Calculated properties

Cd2Ge2AsP3 in C2 by an optimally tuned hybrid (PBE-based) -> tuned amount of Fock exchange in the short range 20.0 %, mean-square spread of the Wannier orbital chosen for optimal tuning 3.15 Å²
orthorhombic silicon(IV) sulfide by r2SCAN+rVV10 -> inter-chain binding energy per unit length 103 meV/Å
TiGeO4 in Cmmm, temperature: 300, carriers: electrons, doping: 19 by AMSET in r2SCAN with spin-orbit coupling -> AMSET-calculated electron mobility μ_e at 300 K 95 cm² V⁻¹ s⁻¹, AMSET-predicted Seebeck coefficient α at 300 K for 10¹⁹ cm⁻³ electron doping -195 μV K⁻¹, maximum n-type power factor at 300 K (AMSET) 6.7 μW/(cm K²)
LiZnN in F-43m by r²SCAN -> modulus of elasticity in shear 95 GPa, Young's modulus (Y) 229 GPa
LiH2AsO4 in Pna21, (100) surface by r²SCAN -> E_surf 0.42 J/m2
Na2CaI4 in Cmmm by HSE -> calculated minimum direct band gap 4.96 eV
ZnBeSi2N4 in I-4 by r²SCAN -> incompressibility 224 GPa
LaCo2Ga in Pmma by r²SCAN -> formation energy -0.29 eV per atom
TlGe₃SbTe₅ in R3m, no. 160 by r2SCAN+rVV10 -> incompressibility 38 GPa
Co₃Y in Cmcm, no. 63, (021) surface plane by r²SCAN -> E_surf 1.77 J/m2
Cu₄Bi₂O₅ in Pnna, no. 52 by r²SCAN -> volume 14.4 Å³ per atom
SrZrP2 in R-3m by r²SCAN -> formation energy -1.43 eV per atom
MnCd₂Te₃ in P3m1, no. 156 by r2SCAN+rVV10 -> largest site-resolved magnetic moment 4.38 μB, magnetic polarization J 0.00 T, E(lowest non-FM order) − E(FM) -45 meV per magnetic atom
Hf₃Lu₄O₁₂ in P1̄, no. 2, (011̄) surface plane by r²SCAN -> E_surf 1.16 J/m2
NbCaO₄ in P1̄, no. 2 by r²SCAN -> volume 14.1 Å³ per atom
Ba2NbO3N in Cmcm by r²SCAN -> modulus of elasticity in shear 56 GPa, Young's modulus (Y) 145 GPa
ScAlO3 perovskite in Pnma by GW (G0W0@r2SCAN) -> calculated energy gap 7.70 eV
digallium pentatelluride in I4/m, no. 87 by a learned potential, quasi-harmonic to first order, on a structure that the potential relaxed and DFT didn't -> MLIP-predicted CLTE at T = 300 K, averaged over the three axes 12.4 ×10⁻⁶ K⁻¹, MLIP-predicted mean CLTE, 300 K to 1000 K 12.6 ×10⁻⁶ K⁻¹, mean Grüneisen constant at 300 K using a machine-learned force field 0.72, thermal pressure coefficient αK_T at 300 K (MLIP) 0.94 MPa/K, MLIP-predicted coefficient of thermal expansion α_a at 300 K 13.2 ×10⁻⁶ K⁻¹, MLIP-predicted axial thermal expansion coefficient α_b at 300 K 13.2 ×10⁻⁶ K⁻¹
Rh2AgZn3 in P4/mmm by r²SCAN -> net spin moment 0.00 μ_B/atom
YMgCo2Ni2 in Imm2, (103) surface by r²SCAN -> E_surf 1.75 J/m2
Al₃Fe₆Mn in P2₁/m, no. 11, (010) surface plane by r²SCAN -> work function φ 4.53 eV
Pt₂CoFe in P4/mmm, no. 123 by r²SCAN -> formation energy -0.24 eV per atom
SbSe2 in C2/m, (010) surface by r2SCAN+rVV10 -> E_surf 0.35 J/m2
Au₂SiSe₃ in P2₁/c, no. 14 by r²SCAN -> calculated minimum direct band gap 1.75 eV
Zn₇Mo in Fm3̄m, no. 225, (110) surface plane by r²SCAN -> work function φ 4.27 eV
V₂Bi₄O₁₁ in P2₁/c, no. 14 by r2SCAN+U -> formation energy -1.86 eV per atom
ytterbium orthotantalate in P2/c, no. 13 by r²SCAN (remark: the magnetic order is undecided) -> net spin moment 0.17 μ_B/atom; vs measured: saturation moment per atom 0.249 μB (M' monoclinic, powder, isothermal magnetization up to 14 T)
VTiLiO₄ in P4₃22, no. 95 by r2SCAN+U -> volume 10.5 Å³ per atom
GaFe₄Mn in P3̄m1, no. 164 by r²SCAN -> net spin moment 2.18 μ_B/atom
PbNi₂Sc₂ in Cmmm, no. 65, (010) surface plane, NSP calculation by r²SCAN -> work function φ 4.61 eV
L10 NiFe by r2SCAN+DMFT at 600 K with a fixed double counting, paramagnetic -> DMFT spectral gap in the paramagnetic state 0.0 eV, maximum instantaneous local moment along a single axis (DMFT) 2.47 μB, largest long-time local moment (z component, paramagnetic DMFT) 2.00 μB
FeNbGe in P6̄2m, no. 189 by r²SCAN -> calculated energy gap 0.00 eV